1. triclinic ClI3Pt in P-1, #2: r²SCAN+rVV10 cell volume per atom 31.9 Å^3/atom
2. K2NiF4-type Eu2O4Ti: r2SCAN formation energy -3.36 eV/atom
3. tetragonal Ca2Ge2Si2Y in P-4m2, #115: r2SCAN largest site-resolved magnetic moment 0.05 Bohr magnetons, saturation magnetisation μ_0M_s 0.04 T, magnitude of the spin polarization at the Fermi level 4 %, energy of the lowest non-ferromagnetic order relative to the ferromagnetic state 3 meV per magnetic atom
4. tetragonal FeKO4V in I-4, #82: PBE formation energy -1.98 eV/atom
5. cubic lead diiodide in Fd-3m, #227: r²SCAN+rVV10 cell volume per atom 43.0 Å^3/atom; vs expt.: PbI2 (R-3m): volume = 41.84 Å³/atom (diffraction)
6. orthorhombic lanthanum sulfochloride in Pnma, #62: PBE formation energy -2.27 eV/atom
7. triclinic H6MnNiO6 in P1, #1: r²SCAN+U+rVV10 mass per unit volume 3.70 g/cm3, energy relative to competing phases 5 meV per atom
8. monoclinic Cl3FeOPd in P21/m, #11: HSE06 magnetization M 0.00 μ_B/atom
9. monoclinic F6FePd in C2/m, #12: r²SCAN+U calculated bandgap 0.36 eV
10. orthorhombic FeO2Zn in Fdd2, #43: r²SCAN+U+rVV10 cell volume per atom 12.0 Å^3/atom
11. trigonal Sb2Sn2Te5 in P-3m1, #164, gap: HSE06, wavelength: 589, thickness: 500: r²SCAN+rVV10 with independent particles and HSE06's gap, at long wavelengths static refractive index in the independent-particle approximation 6.75, independent-particle birefringence Δn in the long-wavelength limit 0.482
12. rhombohedral I8P3Y8 in R-3m, #166: r²SCAN+rVV10 cell volume per atom 31.7 Å^3/atom